Computed values

Task: estimate the r2SCAN result for Na4CaO3 (P-1).
Answer: theoretical minimum direct band gap 2.80 eV

Q: What does HSE06 give for RuGa3 (P42/mnm)?
A: The theoretical minimum direct band gap is 1.23 eV.

Q: What does HSEsol give for caesium tin bromide (P212121) (non-spin-polarized)?
A: The theoretical minimum direct band gap is 1.95 eV and the mass density is 4.22 g/cc.

Task: estimate the r2SCAN+rVV10 result for CrMn2N5Ti2 (R3m).
Answer: theoretical minimum direct band gap 0.80 eV

Q: What does HSE06 give for Br4Cs2I2Sn (P42/mnm)?
A: The theoretical minimum direct band gap is 1.59 eV.
Experiment gives Br4Cs2I2Sn (alloy, Fm-3m) a band gap of 1.63 eV (film, from diffuse reflectance spectra).

Q: What does HSE06 give for VOICl6 (P-1)?
A: The theoretical minimum direct band gap is 2.53 eV.

Task: estimate the HSE06 result for sodium zinc orthosilicate (Pc).
Answer: theoretical minimum direct band gap 5.23 eV, mass density 3.35 g/cc and decomposition energy ΔEd (compound minus competing phases) -25 meV/atom
Experimentally, it has a density of 3.4 g/cm³ (single crystal).

Task: estimate the HSE06 result for AuBa2Sb (Fm-3m).
Answer: theoretical minimum direct band gap 1.34 eV and theoretical band gap including spin-orbit coupling 0.90 eV

Task: estimate the HSE06 result for tetrasodium silicate (C2/c).
Answer: theoretical minimum direct band gap 5.01 eV

Q: What does HSE06 give for MgAl2H8 (C2)?
A: The theoretical minimum direct band gap is 4.66 eV.

Q: What does r2SCAN+U give for Al2F9Mo (P-3m1)?
A: The theoretical minimum direct band gap is 5.03 eV.

Q: What does HSE06 give for AuCs2O (Pnnm)?
A: The theoretical minimum direct band gap is 2.65 eV.

Q: What does HSE06 give for elpasolite Cs2F6LuNa?
A: The theoretical minimum direct band gap is 9.16 eV.

Q: What does HSE06 give for AgCsI2 (I-42d)?
A: The theoretical minimum direct band gap is 2.81 eV.

Q: What does PBE give for sodium metaborate (I-42d)?
A: The theoretical minimum direct band gap is 6.28 eV.

Q: What does PBE0 give for Ba2SrWO6 (Fm-3m)?
A: The theoretical minimum direct band gap is 5.08 eV and the mass density is 6.71 g/cc.